Simulation summary

When strontium lead zirconium oxide (SrPbZr2O6) (Pmm2, no. 25) is calculated with r²SCAN, the atomic volume is 14 Å^3/atom.

We ran RPBE on InGa2Al2Sb5 (Cm) and found that its electron effective mass is 0.03 mₑ.

We ran LAK on palladium silicide (PdSi) (I4/mcm, no. 140) (remark: doubtful: it includes the strain energy of another functional's geometry) and found that its heat of formation is -0.3 eV atom⁻¹. Experimentally, PdSi (Pnma) has a formation enthalpy of -57.7 kJ/mol (298 K).

We ran MACE-MPA-0 (machine-learned potential) on α-GeTe and found that its single-crystal elastic constant C44 is 13.77 GPa, its Hill-averaged Poisson ratio is 0.292, its speed of sound (longitudinal, polycrystalline) is 2.957 km/s, its transverse wave speed cT in a polycrystalline solid is 1.602 km/s and its Debye temperature ΘD from the average sound velocity is 174.1 K. Measurements on it find a Poisson's ratio of 0.27 (resonant ultrasound spectroscopy at room temperature), a longitudinal speed of sound of 3.3 km/s (polycrystal, resonant ultrasound spectroscopy), a transverse speed of sound of 1.74 km/s (polycrystal, 300 K, resonant ultrasound) and a Debye temperature of 166 K (calorimetric, from liquid-helium-range heat capacity).

We ran DFT-LDA on strontium silver arsenide (SrAgAs) (P6_3/mmc, no. 194) (+1.2% uniaxial strain along [1-100]) and found that its unit-cell edge length a is 4.475 Å, its lattice constant c is 8.143 Å, its calculated density is 6.413 g/cm³, its mean nearest-neighbor separation is 2.803 Å, its shortest As–neighbor distance in the first coordination shell is 2.570 Å and its maximum distance from As to its first-shell neighbors is 2.580 Å. Experimentally, unstrained SrAgAs (P63/mmc) has a = 4.528, c = 8.294 Å (powder XRD).

We ran DFT-LDA on AlBN2 (P3m1) (at 4 GPa) and found that its calculated Eg (direct) is 5.414 eV.

We ran GGA-PBE on ZrPtGe (F-43m) and found that its heat of formation is -1.0 eV atom⁻¹.

When platinum cobalt silicide (Pt2Co3Si10) (R-3m, no. 166) is calculated with GGA-PBEsol, the atomic volume is 14 Å^3/atom.